{"compound": "NiAs-type LaI", "method": "r²SCAN+rVV10", "cell volume per atom [Å3/atom]": 32.8, "measured": "volume 32.46 Å³/atom (diffraction)"}
{"compound": "B-Ta2O5", "space_group": "C2/c", "method": "HSE", "E_form [eV/atom]": -2.93, "measured": "Ta2O5 (β): formation enthalpy -489 kcal/mol (powder, 298.15 K, combustion bomb calorimetry)"}
{"compound": "LiSrN", "space_group": "P42/mmc", "method": "optB86b-vdW", "E_form [eV/atom]": -0.63}
{"compound": "SiBr2", "space_group": "Pnma, no. 62", "method": "optB86b-vdW", "cell volume per atom [Å3/atom]": 31.1, "measured": "SiBr2 (C2/c): volume 34.42 Å³/atom (250 K, diffraction)"}
{"compound": "Ga2Te11(NH2)2", "space_group": "P1, no. 1", "method": "HSE06+D3", "cell volume per atom [Å3/atom]": 23.7}
{"compound": "Sb2SiO5", "space_group": "P21/c, no. 14", "method": "GGA-PBEsol", "clamped-ion dielectric permittivity ε(∞)": 4.08, "frequency of the softest optical mode at the Brillouin-zone center [cm⁻¹]": 27, "wavenumber of the highest vibrational mode at the Brillouin zone center with TO–LO splitting [cm⁻¹]": 1007, "mean polar phonon frequency [cm⁻¹]": 153}
{"compound": "LiNbF6", "space_group": "R-3", "method": "r²SCAN+rVV10", "frequency of the softest optical mode at the Brillouin-zone center [cm⁻¹]": 109, "wavenumber of the highest vibrational mode at the Brillouin zone center with TO–LO splitting [cm⁻¹]": 723}
{"compound": "ZrTiTlC", "space_group": "P-3m1", "method": "GGA-PBEsol", "E_form [eV/atom]": -0.67}
{"compound": "Ti3Ta2S7", "space_group": "P3m1, no. 156", "system": "wavelength: 633, thickness: 10", "method": "r²SCAN+D4", "CIELAB chroma": 6, "planar-surface α_s [%]": 59, "light transmittance τ_v of a layer of thickness 10 nm under daylight illumination [%]": 42, "width of the energy window where the principal components of Re ε differ in sign [eV]": 0.00, "ΔR between polarizations at 633 nm [points]": 5}
{"compound": "YTiTaO6", "space_group": "P21/c, no. 14", "method": "r²SCAN, of the electrons alone, at long wavelengths", "real part of the refractive index": 2.261, "birefringence": 0.133}
{"compound": "Li2AgSn", "space_group": "F-43m, no. 216", "method": "r²SCAN", "E_form [eV/atom]": -0.37}
{"compound": "MgCl2", "space_group": "P-31m, no. 162", "system": "gap: HSE06, wavelength: 589, thickness: 500", "method": "r²SCAN with independent particles and HSE06's gap, where absorption reaches 1 per μm", "photon energy at α = 1 × 10⁴ cm⁻¹ [eV]": 6.13}
{"compound": "Os2Ag3Al3", "space_group": "P4/mmm", "method": "r²SCAN", "density [g/cm3]": 10.80, "cohesive energy E_c [eV/atom]": 4.74, "density of states at the Fermi energy [per eV per atom]": 0.374}
{"compound": "LiTiRhSn", "space_group": "F-43m, no. 216", "method": "r²SCAN", "density [g/cm3]": 7.48, "signed distance to the hull of all other phases (positive above) [meV atom⁻¹]": -91, "cohesive energy E_c [eV/atom]": 4.46}
{"compound": "cubic CsSnI3", "space_group": "Pm-3m, no. 221", "method": "HSE", "calculated min. direct gap [eV]": 0.49}
{"compound": "TaNb", "space_group": "Cmme", "method": "r²SCAN", "net magnetization [μB per atom]": 0.00}
{"compound": "Ta9O21(PO4)", "space_group": "I-4", "method": "r²SCAN", "net magnetization [μB per atom]": 0.00}
{"compound": "TaPt6Sb", "space_group": "P21/m, no. 11", "method": "r²SCAN", "cell volume per atom [Å3/atom]": 16.2}
{"compound": "ScOCl", "space_group": "P4/nmm, no. 129", "method": "r²SCAN+D4", "net magnetization [μB per atom]": 0.00}
{"compound": "TaZn3", "space_group": "Pm-3m, no. 221", "method": "r²SCAN, for the best-conducting or the mean polarisation", "E_pl of the lowest plasmon mode (best-conducting or average polarization) [eV]": 16.30}
{"compound": "MgBe2N2", "space_group": "P-3m1, no. 164", "method": "r²SCAN, of the electrons alone, at long wavelengths", "real part of the refractive index": 2.090, "birefringence": 0.060}
{"compound": "Li2MnP2", "space_group": "P-3m1, no. 164", "method": "r²SCAN", "cell volume per atom [Å3/atom]": 15.0}
{"compound": "Pt2HgCd", "space_group": "P4/mmm, no. 123", "method": "isotropic Eliashberg theory in r²SCAN", "T_c (iso. Eliashberg, r2SCAN) [K]": 0.0}
{"compound": "Hf3Mo3BAs2", "space_group": "P-62m, no. 189", "method": "r²SCAN", "E_form [eV/atom]": -0.69}
{"compound": "HgZrF6", "space_group": "R-3, no. 148", "method": "r²SCAN", "net magnetization [μB per atom]": 0.00}
{"compound": "dolomite CaMg(CO3)2", "space_group": "R-3, no. 148", "method": "DD-r²SCANH", "calculated VBM–CBM gap [eV]": 9.78}
{"compound": "KH4ClF4", "space_group": "C2, no. 5", "method": "r²SCAN+rVV10", "net magnetization [μB per atom]": 0.00}
{"compound": "CaHgSn2O6", "space_group": "Pmn21, no. 31", "method": "HSE06 with spin-orbit coupling", "calculated VBM–CBM gap [eV]": 2.37}
{"compound": "LiSbN2", "space_group": "R-3m, no. 166", "method": "r²SCAN", "density [g/cm3]": 5.89, "cohesive energy E_c [eV/atom]": 3.48}
{"compound": "ZrCuSiAs", "space_group": "P4/nmm", "method": "anisotropic Eliashberg theory in PBEsol", "superconducting transition temperature from anisotropic Eliashberg theory [K]": 0.0}
{"compound": "Hg3(BO3)2", "space_group": "R-3c, no. 167", "method": "r²SCAN+rVV10", "net magnetization [μB per atom]": 0.00}
{"compound": "Zr6FeAl2", "space_group": "P-62m, no. 189", "method": "GGA-PBEsol", "cell volume per atom [Å3/atom]": 19.5, "measured": "volume 20.29 Å³/atom (diffraction)"}